First-principles data

Mn3InC (Pm-3m, no. 221); PBEsol; D_calc 8.421 g/cc; mean nearest-neighbor separation 2.090 Å; a-axis length 3.860 Å; mean distance d_avg of the 2 nearest atoms from the Mn site 1.930 Å; vs measured: a = 3.997 Å (room-temperature powder XRD)
Pt3PdSi4 (Pm, no. 6), biaxially strained by +2.4% in the (100) plane, cell otherwise fixed; SevenNet-0 (machine-learned potential); E(ε) − E(0) 18.28 meV/atom; mean in-plane stress (negative in compression) 7.463 GPa
KFeCr2O8 (C2/m, no. 12), +1% (001) biaxial strain; PBE (remark: doubtful); electron effective mass 1.15 mₑ
hexagonal WSi2 (P6222); PET-OMat-S+D3(BJ) (machine-learned potential); V/N 13.2 Å³ per atom; vs measured: WSi2 (I4/mmm): volume 13.48 Å³/atom (diffraction)
ScCu4In3O8 (C2/m, no. 12), +0.8% (001) biaxial strain; MACE-MPA-0 (machine-learned potential); V/N 14.2 Å³ per atom
antifluorite Li2S (Fm-3m, no. 225), biaxially strained by +3.6% in the (110) plane, cell otherwise fixed; PBE (remark: without LO-TO splitting); highest phonon wavenumber at q = 0 (without LO–TO splitting) 356 cm^-1; vs measured: unstrained Li2S (Fm-3m): highest zone-centre phonon 373 cm⁻¹ (powder, Raman spectroscopy)
ordered Hf0.75Zr0.25Se2, ultrathin sheet, strained +0.75% along both in-plane axes; PBE0@PBE; theoretical VBM–CBM gap 2.18 eV
MgAl2SnO6 (P-3m1, no. 164), -1% (0001) biaxial strain; PBE+D3 (remark: doubtful: the gap is so narrow that the bands may be crossed or inverted); theoretical VBM–CBM gap 0.14 eV